Calculated properties

SnPbSeS (No. 25) / SevenNet-l3i5 (machine-learned potential) / atomic volume: 27.9 Å^3/atom
SnSi₉ (No. 44), on the lattice of GeSi9 / MS-B86bl / calculated energy band gap: 0.35 eV
BaSiP₂O₈ (No. 12) / HSE06 hybrid DFT / calculated energy band gap: 7.40 eV
Pt₃W₂ (No. 139) / PET-OMat-S (machine-learned potential) (remark: without LO-TO splitting) / highest optical phonon frequency at Γ: 180 cm^-1
tungsten sulfide tetrachloride (WSCl₄) (No. 2), at 1 GPa / rVV10 / atomic volume: 24.2 Å^3/atom; vs experiment: WSCl4 (P-1) at ambient pressure: volume 26.27 Å³/atom (diffraction)
Sc2ZrGa (P4/mmm) / optB86b-vdW / calculated energy band gap: 0.00 eV
Ni₃Nb₂Mg (No. 123), +0.8% biaxial strain in the (001) plane / PET-OMAD-S (machine-learned potential) (remark: without LO-TO splitting) / highest optical phonon frequency at Γ: 277 cm^-1
SbTe₅ (No. 10), +2% biaxial strain in the (001) plane / optB86b-vdW / calculated energy band gap: 0.00 eV
Li2GeSe2Te (Imm2), -1.5% biaxial strain in the (001) plane / HISS+SOC / calculated energy band gap: 2.05 eV
In₂AgSrGe (No. 107) / r2SCAN meta-GGA / atomic volume: 24.9 Å^3/atom
NbAl (P21/m) / rev-vdW-DF2 / atomic volume: 16.8 Å^3/atom
Pb3SnSe4 (Cmmm) / r2SCAN meta-GGA / formation enthalpy: -0.61 eV/atom
Co₂FeIr₆Zr₃ (No. 12) / PET-OMat-S (machine-learned potential) (remark: not the ground state) / formation enthalpy: -0.54 eV/atom
ZnTeO₄ (No. 13) / mBJ / calculated energy band gap: 2.38 eV
Ga₂InB₂As₅ (No. 160) / PET-OMAD-S (machine-learned potential) / atomic volume: 19.9 Å^3/atom
NiPt₂Fe (No. 123), +1% biaxial strain in the (001) plane / r2SCAN meta-GGA / DOS near E_F (about ±0.2 eV): 0.579 states/eV per atom / average Fermi velocity: 4.306 10⁵ m/s / spin polarisation near the Fermi level: -55.17 % / maximum atom-resolved spin moment: 3.505 μB / E_strained − E_unstrained: 2.419 meV atom⁻¹ / average in-plane stress (tensile positive): 2.922 GPa
rhombohedral tetraaluminium tricarbide, +2% uniaxial strain along [11-20] / GW (G0W0 from HSE06) / calculated energy band gap: 2.02 eV; vs experiment: unstrained Al4C3 (R-3m): band gap 2.3 eV (single crystal, optical absorption)
Ga₃InN₄ (No. 38), -2% biaxial strain in the (001) plane / DFT (PBEsol) / atomic volume: 12.1 Å^3/atom
TiLa₂BaO₆ (No. 146) / DFT (PBEsol) / elastic Debye temperature θ_D: 318.0 K
Sn₂SiS₃Se₃ (No. 156) / DFT-LDA (remark: doubtful: the gap is so narrow that the bands may be inverted) / directional harmonic mean hole mass ⟨1/m_h*⟩⁻¹: 0.532 m_e
SnTaSSe₃ (No. 156) / optB88-vdW / atomic volume: 23.8 Å^3/atom
RuPt (P4/mmm) / DFT-LDA / lowest zone-center optical phonon frequency (negative if imaginary): 166.8 cm^-1
TaV₂TiC₄ (No. 160) / PBEsol+DMFT / highest long-lived on-site d-electron moment in the paramagnetic (PM) phase: 0.157 μB / largest instantaneous d-electron local moment: 1.745 μB / quasiparticle mass enhancement factor m*/m_b: 1.157
AlPTeSe₃ (No. 1) / r2SCAN+D3(BJ) / directional harmonic mean hole mass ⟨1/m_h*⟩⁻¹: 0.680 m_e